Compound & Space group & Case & Functional & Remark & top zone-centre optical mode [cm⁻¹] & measured \\
\hline
Ba2ZrSnO6 & Fm-3m & - & PW91 & without LO-TO splitting & 758 & - \\
smithsonite (ZnCO3) & - & uniaxial strain ∥ [0001]: -3.6%, transverse dimensions constant & GGA-PBEsol & without LO-TO splitting & 1425 & unstrained ZnCO3 (R-3c): highest zone-centre phonon = 1408 cm⁻¹ (powder, Raman) \\
cubic Cu2NiSn & F-43m & - & GGA-PBE & without LO-TO splitting & 200 & - \\
HfSiC2 & P-4m2 & - & RPBE & without LO-TO splitting & 733 & - \\